We ran MACE-MPA-0 (machine-learned potential) on tetragonal TaAu3 (space group P4/nmm) and found that its formation energy from the elements is -0.01 eV atom⁻¹.

We ran HSE on CaMgZn (space group I4mm) (remark: doubtful: it relaxed to a cell whose proportions differ from the given one's by over 8%; without LO-TO splitting) and found that its highest optical phonon frequency at Γ is 194 cm^-1.

When unstrained Ni3Al (cubic Cu3Au type (L1_2), Pm-3m) is measured, the ordered moment is 0.075 μB (for Ni, magnetisation). We ran HSE on L12 Ni3Al (+1.2% equibiaxial strain in (110)) and found that its N(E) within ~0.2 eV of E_F is 0.225 states/eV per atom, its spin polarization ratio near the Fermi energy is 20.46 %, its max. atomic spin moment m_s is 0.535 μB, its energy difference ΔE with respect to the unstrained lattice is 3.584 meV atom⁻¹ and its mean in-plane stress (negative in compression) is 4.261 GPa.

We ran PET-MAD-S 1.6 (machine-learned potential) on hexagonal Zr2BTe (space group P63/mmc) and found that its incompressibility is 114 GPa.

We ran r²SCAN on rhombohedral BaMgAu2 (space group R-3m) and found that its N(E) within ~0.2 eV of E_F is 0.483 states/eV per atom, its Fermi velocity averaged over the Fermi surface is 6.302 10⁵ m/s, its intraband plasma frequency ω_p (isotropic average) is 4.882 eV, its unscreened plasma energy in the basal plane is 5.464 eV, its unscreened plasma frequency along c is 3.435 eV and its direction-averaged ρλ is 15.68 10⁻¹⁶ Ω m².

We ran SCAN+rVV10 on monoclinic ZnGa2SeS3 (space group Cm) (remark: doubtful: it includes the strain energy of another functional's geometry) and found that its formation energy from the elements is -0.83 eV atom⁻¹.

When BaCaH2O2At2 (space group Cm) is calculated with GGA-PBEsol, the calculated direct band gap is 2.786 eV.

When rhombohedral Rb2BaSnI6 (space group R3) is calculated with rev-vdW-DF2, the atomic volume is 51.0 A^3/atom.

We ran HSE on hexagonal LuCuGe (space group P63mc) and found that its C33 is 133.2 GPa, its C44 is 79.71 GPa, its ν_VRH is 0.217, its polycrystalline longitudinal elastic wave velocity v_l is 4.433 km/s, its v_t (polycrystal) is 2.666 km/s and its Debye temperature (elastic) is 334.6 K.

When hexagonal Mg3Sc3Rh2 (space group P-62m) is calculated with PET-OMat-S (machine-learned potential) (remark: without LO-TO splitting), the highest optical phonon frequency at Γ is 286 cm^-1.

We ran PET-MAD-S 1.6 (machine-learned potential) on hexagonal Cd4SO3 (space group P63mc) and found that its Hill shear modulus is 12.63 GPa, its Hill Young's modulus E_H is 36.24 GPa, its C11 is 108.3 GPa, its C12 is 85.47 GPa, its C13 is 82.79 GPa and its C33 is 109.1 GPa.

When tetragonal CuAuSn (space group I4/mmm) (+1.5% equibiaxial strain in (001)) is calculated with GGA-PBEsol, the atomic volume is 18.0 A^3/atom.

When Ru4CoNi5 (space group P2/m) is calculated with PBEsol+DMFT, the largest persistent d-electron local moment in the paramagnet is 1.359 μB, the highest instantaneous on-site magnetic moment of the d electrons is 1.777 μB and the quasiparticle mass enhancement is 2.492.

We ran HSE06+D3(BJ) on trigonal Hf2NbSe2Te4 (space group P3m1) and found that its formation energy from the elements is -0.98 eV atom⁻¹.

We ran HSE on orthorhombic InAl3P3As (space group Pmm2) (ε_biax = +1.5% in the (001) plane, all other strains zero) and found that its calculated energy gap is 2.18 eV.

We ran HSE on tetragonal RuIr2Cu (space group P4/mmm) and found that its N(E) within ~0.2 eV of E_F is 0.613 states/eV per atom, its Fermi velocity averaged over the Fermi surface is 6.271 10⁵ m/s, its Hill shear modulus is 170.4 GPa, its Hill Young's modulus E_H is 428.1 GPa, its C11 is 620.8 GPa and its C12 is 117.6 GPa.